Computed values

PbGeTeO$_6$ (space group P312, #149)
functional: r2SCAN+rVV10
mass density: 6.85 g cm⁻³
E$_{hull}$ (compound itself excluded from the hull): -16 meV atom⁻¹
cohesive energy (E$_{coh}$): 4.47 eV atom⁻¹

Na$_2$Sr$_4$(O$_2$)$_5$ (space group P2$_1$/c, #14)
functional: r2SCAN
cell volume per atom: 14.2 A^3/atom

Zr$_3$In$_2$C$_2$ (space group R$\bar{3}$m, #166), (0001) facet
functional: r2SCAN
electron work function: 4.23 eV

NaCl-type SnSe
functional: r2SCAN+rVV10
compression modulus: 56 GPa
experiment: SnSe (GeS-type orthorhombic (Phase I), Pnma): bulk modulus = 39.8 GPa (powder, 300 K, EOS fit to synchrotron XRD P-V data)

Ni$_8$Zn$_3$Si$_{13}$ (space group F$\bar{4}$3m, #216)
functional: r2SCAN
Wulff-shape surface energy Σγ_hkl A$_{hkl}$/ΣA_hkl: 1.50 J/m^2
area fraction of the dominant facet family in the Wulff shape: 41 %
equilibrium morphology flatness: 1
elongation of the Wulff polyhedron: 1
sphericity Ψ of the equilibrium particle shape: 0.94
E$_{form}$ (5 nm NP): -0.198 eV atom⁻¹

Mg$_{10}$VO$_{12}$ (space group C2, #5)
functional: r2SCAN+U
elastic shear modulus: 121 GPa
Young's modulus: 287 GPa

LiPdIn$_2$ (space group Fm$\bar{3}$m, #225), interstitial hydrogen atom
functional: r2SCAN+rVV10
binding energy E$_b$ of one inserted H atom: -0.94 eV
volume occupied by a single inserted H atom: 8.7 Å^3
change in total magnetic moment of the cell on adding one H atom: 0.00 μ_B

K$_2$NaSbO$_4$ (space group P2/c, #13)
functional: HSE06
computed energy gap: 4.01 eV

Ba$_2$PbTeO$_6$ (space group C2/m, #12), (31$\bar{1}$) facet
functional: band alignment in G0W0 (on r2SCAN's bands)
IP (G0W0): 6.19 eV
depth of the G0W0 conduction band minimum below the vacuum level at the most stable surface: 2.69 eV

PdAl$_2$ (space group Fm$\bar{3}$m, #225)
functional: r2SCAN
magnetic moment per atom: 0.00 μ_B/atom

ZrGeO4 (space group I41/a)
functional: r2SCAN
static dielectric constant ε$_0$: 17.1

B2 ScRh (space group Pm-3m)
functional: r2SCAN
mean energy for a set of vacant lattice sites: 1.91 eV